Calculations on GeSiO4 (space group P21) with HSE06@PBE yield a calculated band gap of 6.2 eV.
Calculations on the (1 0 0) facet of MnP-type PtSi (13.9 Å film) with DFT-PBEsol yield a calculated band gap of 0.0 eV. Measurements on bulk PtSi (B31, Pnma) find a band gap of 0 eV (a metal, no gap).
With RPBE, we obtain for Cs5Ca2As3 (space group I4/mmm) a calculated band gap of 0.3 eV.
Calculations on As<sub>2</sub>S<sub>3</sub> (space group P-1, triclinic) with HSE06@PBE yield a calculated band gap of 2.4 eV. As measured, As2S3 (phase not stated) has a band gap of 2.44 eV.
With DFT-PBE, we obtain for the (10-10) surface of TaN (space group P-62m) (12.0 Å film) a calculated band gap of 0.0 eV. When bulk TaN (ε, hexagonal, P-62m) is measured, the band gap is 0 eV (a metal, no gap).
Calculations on the (11-20) facet of PdNa<sub>2</sub>C<sub>2</sub> (space group P-3m1, trigonal) (6.7 Å film) with DFT (LDA) yield a calculated band gap of 0.6 eV. In experiments on bulk PdNa2C2 (P-3m1), the smallest direct gap is 2.09 eV (powder, diffuse reflectance).
Calculations on YAg (space group Pm-3m, cubic) with DFT (r2SCAN) yield a calculated band gap of 0.0 eV. Measurements on it find a band gap of 0 eV (B2 (CsCl type), a metal, no gap).
Calculations on a two-dimensional (2D) nanosheet of SnGeBi<sub>4</sub>Te<sub>8</sub> (space group C2/m, monoclinic) (2 layers) with PBE0@PBE yield a calculated band gap of 1.4 eV.